Simulation summary

compound  space group  system  functional  calculated minimum direct band gap [eV]  experimental value
ordered AlP0.25Sb0.75  P-4m2  -  DFT (PBE)  0.812  -
rutile (TiO2)  -  -  DFT (PBE)  1.824  smallest direct gap = 3.2 eV (rutile)
orthorhombic ZnSb  -  +2% strain along [100], no Poisson relaxation  HSE06 hybrid DFT  0.904  -
NaLiTa2O6  R32  under uniaxial strain of +1.5% in the [1-100] direction  DFT (PBE)  3.022  -
Al2TaNbO8  Cm  under uniaxial strain of -3% in the [010] direction  PW91  3.841  -
Pb2SnTiO6  Fm-3m  -  DFT-LDA  2.609  -
wurtzite BN  -  -  DFT (PBE)  8.294  BN (hexagonal layered, P63/mmc): smallest direct gap = 6.36 eV (film, 300 K, photocurrent excitation spectroscopy)
B2AsSb  R3m  -  optB88-vdW  1.230  -